## berlinite (AlPO4), under uniaxial strain of +1.5% in the [11-20] direction
DFT-PBEsol results
V/N: 13 Å³ per atom
lab value: unstrained AlPO4 (P3121): volume = 12.89 Å³/atom (diffraction)

## Ho5Fe3Al2 (space group I213)
DFT-PBE results
V/N: 21 Å³ per atom

## Pb2ZrTaO6 (space group P4/mmm, tetragonal)
DFT-PBEsol results
V/N: 14 Å³ per atom

## Ga4Se3S (space group Pm, monoclinic)
PBE+D3(BJ) results
V/N: 24 Å³ per atom

## Si3CGe2 (space group Imm2, orthorhombic)
GFN1-xTB (tight binding) results
V/N: 18 Å³ per atom

## TiNbMoAl (space group F-43m, cubic)
revTPSS results
V/N: 16 Å³ per atom

## α-cristobalite GeO2 (space group P41212)
DFT (LDA) results
V/N: 13 Å³ per atom
lab value: GeO2 (P42/mnm): volume = 9.26 Å³/atom (diffraction)

## HInO2 (space group Pmn21)
DFT-PBEsol results
V/N: 10 Å³ per atom
lab value: volume = 9.80 Å³/atom (diffraction)

## SnSb2Te4 (space group R-3m, rhombohedral), ε_biax = -1.6% in the (0001) plane
rev-vdW-DF2 results
V/N: 32 Å³ per atom
lab value: unstrained SnSb2Te4 (R-3m): volume = 31.94 Å³/atom (diffraction)

## Pb5Cl2Br8 (space group P4/n)
DFT-PBEsol results
V/N: 29 Å³ per atom

## Sc2Sb2SeTe5 (space group Cm, monoclinic)
DFT (LDA) results
V/N: 29 Å³ per atom

## RbCdCl3 (space group P63mc)
DFT-PBEsol results
V/N: 28 Å³ per atom
lab value: RbCdCl3 (Pnma): volume = 26.90 Å³/atom (diffraction)

## Al2GaPAs2 (space group Immm, orthorhombic), at p = 2 GPa
DFT-PBE results
V/N: 18 Å³ per atom

## CsCl-type VFe
DFT-PBEsol results
V/N: 11 Å³ per atom
lab value: volume = 12.32 Å³/atom (diffraction)

## PbGeO4 (space group I41md)
DFT-PBE results
V/N: 12 Å³ per atom

## HfZrS4 (space group P-3m1), -0.8% uniaxial strain along [1-100]
PET-OMat-S+D3(BJ) (machine-learned potential) results
V/N: 22 Å³ per atom

## Al3P2As (space group P3m1, trigonal), ε_biax = -2.4% in the (0001) plane
DFT-PBEsol results
V/N: 21 Å³ per atom

## NbP (space group I41md, tetragonal)
revPBE results
V/N: 16 Å³ per atom

## Hf2ZrO6 (space group P-3m1, trigonal), at p = 10 GPa
DFT-PBE results
V/N: 11 Å³ per atom

## In2CTe (space group R-3m, rhombohedral), at p = 1.5 GPa
DFT-PBE results
V/N: 21 Å³ per atom

## NbCu5 (space group R-3c, rhombohedral)
DFT-PBE results
V/N: 13 Å³ per atom

## Ruddlesden-Popper Sr2TiO4 (space group I4/mmm)
PW91 results
V/N: 14 Å³ per atom
lab value: volume = 13.58 Å³/atom (diffraction)

## Ti8BiO7 (space group Cmmm), -1.2% biaxial strain in the (001) plane
MACE-MPA-0 (machine-learned potential) results
V/N: 13 Å³ per atom

## ZnTa2O6 (space group C2/m), at 20 GPa
DFT-PBEsol results
V/N: 11 Å³ per atom
lab value: ZnTa2O6 (Pbcn) at ambient pressure: volume = 11.32 Å³/atom (diffraction)

## CrCdSTe (space group P3m1)
PET-OMat-S (machine-learned potential) results
V/N: 22 Å³ per atom

## ScCu2 (space group I4/mmm, tetragonal)
MACE-MPA-0 (machine-learned potential) results
V/N: 15 Å³ per atom

## hcp Cu (space group P63/mmc)
MACE-MPA-0 (machine-learned potential) results
V/N: 12 Å³ per atom
lab value: Cu (Fm-3m): volume = 11.79 Å³/atom (293 K, diffraction)

## moganite (SiO2) (space group C2/c, monoclinic)
non-SCC DFTB (tight binding) results
V/N: 13 Å³ per atom
lab value: volume = 12.67 Å³/atom (298 K, diffraction)

## ZnFeSe2 (space group P-4m2, tetragonal)
r2SCAN+rVV10 results
remark: not the ground state
V/N: 22 Å³ per atom

## 3C-SiC
rSCAN results
V/N: 10 Å³ per atom
lab value: volume = 10.35 Å³/atom (diffraction)

## Re6SnGeC2 (space group P4/mmm, tetragonal)
DFT-PBE results
V/N: 14 Å³ per atom

## SnGe2Si3N8 (space group Pm, monoclinic), ε_biax = -2.4% in the (001) plane
DFT-PBEsol results
V/N: 12 Å³ per atom